Simulation summary

* Ce1 Ni4 Zr1 (F-43m), +2% uniaxial strain along [111]: PBEsol volume per atom 14.3 Å³ per atom
* Bi1 Li1 Pt1 Rh1 (F-43m): MACE-MPA-0 (machine-learned potential) volume per atom 17.0 Å³ per atom
* Ge1 Si3 (P2/m): LDA volume per atom 20.4 Å³ per atom
* C1 Fe1 Mn2 Si1 (P4/mmm): PET-OMat-S (machine-learned potential) volume per atom 10.3 Å³ per atom
* Ag3 Ga3 Ta1 Y1 (P-4m2): PET-OMAD-S (machine-learned potential) volume per atom 17.8 Å³ per atom
* rock-salt RbI (Fm-3m), at 1 GPa: MACE-MPA-0+D3(BJ) (machine-learned potential) volume per atom 44.9 Å³ per atom; vs lab value: RbI (Fm-3m) at ambient pressure: volume = 49.21 Å³/atom (diffraction)
* Ca2 Hf1 O6 Sn1 (Fm-3m), at 4.5 GPa: PBE volume per atom 13.3 Å³ per atom
* InAlSb2 (P3m1): PBE volume per atom 33.2 Å³ per atom